Calculated properties

At the DFT-PBE level, Co2IrAl3 (#164) shows an excess enthalpy over a mechanical mixture of Pm-3m CoAl and Pm-3m IrAl of 9.328 meV per atom. According to DFT (LDA), a Cl-for-N substitution (Cl(N)) (site 5 of 6) in TiTa2Nb3N6 (#156) (with 16.7% chlorine) has a D(E) averaged from about 0.4 eV below to about 0.4 eV above EF of 0.368 states/eV per atom. According to DFT-r2SCAN, neutral interstitial Si (Si(i)) in BaSi6N8O (#44) (32-atom supercell, referenced to the pure elements) has a defect formation enthalpy ΔHf of 5.1 eV. At the DFT-PBEsol level, a (010)-oriented surface of HfTiO4 (#18) (film 10.2 angstroms in thickness) shows an electron affinity (EA) of 3.9 eV. According to r²SCAN+rVV10, a two-dimensional structure of 3R-TaSe2 (1-layer) has a D(E) averaged from about 0.2 eV below to about 0.2 eV above EF of 0.767 states/eV per atom. At the LAK level, Ga substituting for Li (site 2 of 2) in Li2Ag3Au3 (P-6m2) (25% Ga) (remark: doubtful: the k-mesh, or the interpolation on it, may be too coarse) shows a D(E) averaged from about 0.4 eV below to about 0.4 eV above EF of 0.305 states/eV per atom. At the DFT-PBEsol level, an In-for-Ge substitution (In(Ge)) in Sn2GeSi5 (#6) (substituted fraction x = 1/4) shows a theoretical energy gap between occupied and unoccupied states of 0.000 eV. According to DFT-r2SCAN, a (11-20)-oriented surface of SnGe4C (#156) (film 7.7 angstroms in thickness) has a D(E) averaged from about 0.2 eV below to about 0.2 eV above EF of 0.302 states/eV per atom. At the PET-OMat-S (machine-learned potential) level, In2PSb (#160) shows a lowest Γ-point phonon frequency excluding acoustic modes (imaginary reported as negative) of 37.55 1/cm. At the DFT-PBEsol level, a Sn-for-Ga substitution (Sn(Ga)) in AgGaTe2 (#122) (substituted fraction x = 1/8) (remark: doubtful) shows a total magnetic moment per cell of 0.497 μ_B and a maximum local spin moment of 0.065 μ_B. At the DFT (LDA) level, Ba3SrCo4O12 (Pm) (remark: doubtful: it includes the strain energy of another functional's geometry) shows a ΔHf of -2.2 eV atom⁻¹. At the PET-OMat-S (machine-learned potential) level, a Sr-for-Ca substitution (Sr(Ca)) in CaPt5 (#191) (substituted fraction x = 1/6) shows a ΔE_sub of -0.1 eV. At the PBE+D3(BJ) level, W2SeS3 (#8) shows an εs of 12. According to PET-OMat-S (machine-learned potential), NiPt (P-6m2) has a ΔHf of 0.0 eV atom⁻¹. When NiPt (P4/mmm) is measured, the formation enthalpy is -19 kJ/mol (298 K, calorimetry). According to PBE+D3(BJ), the (0001) surface of hcp Ag (P63/mmc) (21.1 Å film) (remark: doubtful: it includes the strain energy of another functional's geometry) has a surface energy γ of 1.4 J/m^2. When Ag (Fm-3m) is measured, the mean surface energy is 1.14 J/m² (crystal-vapor). At the DFT-PBEsol level, a neutral Co-on-Ni antisite in NiCo2S4 (I41/amd) (28-atom cell) shows a D(E) averaged from about 0.4 eV below to about 0.4 eV above EF of 0.588 states/eV per atom. According to DFT-PBEsol, a Se-for-Cl substitution (Se(Cl)) in a sheet of CdCl2 (substituted fraction x = 1/24) (remark: doubtful) has an electron affinity (EA) of 6.8 eV. According to PBE+D3(BJ), an As-for-Se substitution (As(Se)) (next to 3 Ti) in TiPtSe4 (#164) (with 25% arsenic) has a lattice constant a of 3.605 Å, a cell parameter along the c axis of 10.62 Å, an average distance from the dopant site to its 3 nearest neighbors of 2.601 Å and a volume change per atom of -3.457 %. At the rev-vdW-DF2 level, a two-dimensional structure of TiOBr (#59) (number of layers: 2) shows a work function φ of 5.0 eV. At the PBE+D3(BJ) level, a sheet of CuI (P4/nmm) (1 layer) (remark: doubtful) shows a harmonic mean of the directional hole effective masses of 0.695 mₑ. At the DFT-PBE level, the (110) surface of zinc-blende GaP (F-43m) (17.5 Å film) shows an IP of 5.3 eV. Experiment gives it an ionisation energy of 5.95 eV ((110) face). At the PET-OMat-S (machine-learned potential) level, a Zn-for-Ga substitution (Zn(Ga)) (site 1 of 4) in Ga4AlAs5 (#160) (substituted fraction x = 1/12) shows a ΔE_sub of 0.5 eV. At the DFT-PBEsol level, a (100)-oriented surface of HfTiAg (#107) (film 7.7 angstroms in thickness) shows a work function φ of 3.6 eV. At the DFT-PBE level, ZrSi3O8 (#42) shows a lattice constant a of 5.487 Å, a unit cell dimension b of 13.02 Å, a cell parameter along the c axis of 14.03 Å, a ρ of 2.010 g/cm³, an avg. NN distance rNN of 1.651 Å and an average distance d_avg from Si to the 4 nearest atoms of 1.627 Å.